DFT results

r²SCAN predicts that Y3ZrN4 in Cmmm has a volume of 13.8 Å³/atom.
r²SCAN predicts that InLi3Sb2 in Ibam, No. 72 has a volume of 24.2 Å³/atom.
r²SCAN predicts that a statistically disordered mixed crystal of Y5Ge0.75In2.25 in P6_3/mcm, No. 193 has a volume of 28.3 Å³/atom.
r²SCAN predicts that a statistically disordered mixed crystal of ZrV0.5Mn0.5P in Pnma, No. 62 has a volume of 15.2 Å³/atom.
In the lab, BiF5 (I4/m) shows a volume of 15.26 Å³/atom (diffraction). r²SCAN+rVV10 gives BiF5 (bismuth(V) fluoride) in I4/m, No. 87 a volume of 14.0 Å³/atom.
As measured, CuSnF6 (P-1) has a volume of 13.44 Å³/atom (diffraction). r²SCAN gives CuSnF6 in P-1 a volume of 13.1 Å³/atom.
r²SCAN predicts that N5Ti6 in C2/m, No. 12 has a volume of 10.3 Å³/atom.
r²SCAN+U+rVV10 gives BrClTi in Pmn2_1, No. 31 a volume of 25.3 Å³/atom.
r²SCAN predicts that a random alloy of Ge0.722Si2.278N4 in P63/m has a volume of 10.8 Å³/atom.
r²SCAN+rVV10 predicts that a random alloy of W0.65V0.35S2 in R3m has a volume of 17.8 Å³/atom.
r²SCAN+rVV10 predicts that a statistically disordered mixed crystal of ZnTe0.622Se0.378 in F-43m, No. 216 has a volume of 25.9 Å³/atom.
r²SCAN+rVV10 predicts that a statistically disordered mixed crystal of Pb0.491Mg0.509S in Fm-3m, No. 225 has a volume of 22.1 Å³/atom.
r²SCAN predicts that a random alloy of Gd2Si0.375Ge0.625O5 in P21/c has a volume of 13.4 Å³/atom.
r²SCAN predicts that a random alloy of CaLu1.25Al0.75O4 in Pnma has a volume of 11.8 Å³/atom.
r²SCAN predicts that a statistically disordered mixed crystal of Nb0.5Cr0.5 in Im-3m, No. 229 has a volume of 15.6 Å³/atom.
r²SCAN gives a statistically disordered mixed crystal of Hf0.95Sn0.05O2 in P2_1/c, No. 14 a volume of 11.5 Å³/atom.